Calculated properties

We ran r2SCAN+rVV10 on Pt3Ni2Ge2Si3 in Cmmm (under 16 GPa pressure) and found that its volume is 13.4 Å³/atom.
When tantalum niobium carbide (TaNb3C4) in P-6m2 (+1.6% equibiaxial strain in (0001)) is calculated with DFT (PBE), the volume is 13.6 Å³/atom.
When rutile SnO2 is calculated with DFT (PBEsol), the volume is 12.7 Å³/atom. In experiments on it, the volume is 11.91 Å³/atom (diffraction).
When thallium manganese oxide (Tl6MnO4) in P6_3mc is calculated with PBE+U, the volume is 28.5 Å³/atom.
We ran DFT (PBEsol) on magnesium lanthanum silicide (MgLa6Si) in P4/mmm and found that its volume is 29.3 Å³/atom.
We ran DFT (PBEsol) on Mg2SnSiN4 in I-42m and found that its volume is 12.1 Å³/atom.
We ran DFT (r2SCAN) on CaCH2O3Cl in C2/m (-1.5% equibiaxial strain in (001)) and found that its volume is 11.5 Å³/atom. When unstrained CaCH2O3Cl (C2/m) is measured, the volume is 11.88 Å³/atom (diffraction).
We ran GFN1-xTB (tight binding) on intermetallic W7Re in C2/m and found that its volume is 17.0 Å³/atom.
When rock-salt InN in Fm-3m is calculated with DFT (PBE), the volume is 13.3 Å³/atom. Measurements on InN (P63mc) find a volume of 15.39 Å³/atom (diffraction).
When intermetallic Ru5Pt in P-6m2 is calculated with PET-OMAD-S (machine-learned potential), the volume is 13.6 Å³/atom.
When YTaO4 in P-4m2 is calculated with MACE-MPA-0 (machine-learned potential), the volume is 11.7 Å³/atom. In the lab, YTaO4 (P2/c) shows a volume of 12.22 Å³/atom (diffraction).
We ran rev-vdW-DF2 on Sn3GeO4 in Cm and found that its volume is 17.2 Å³/atom.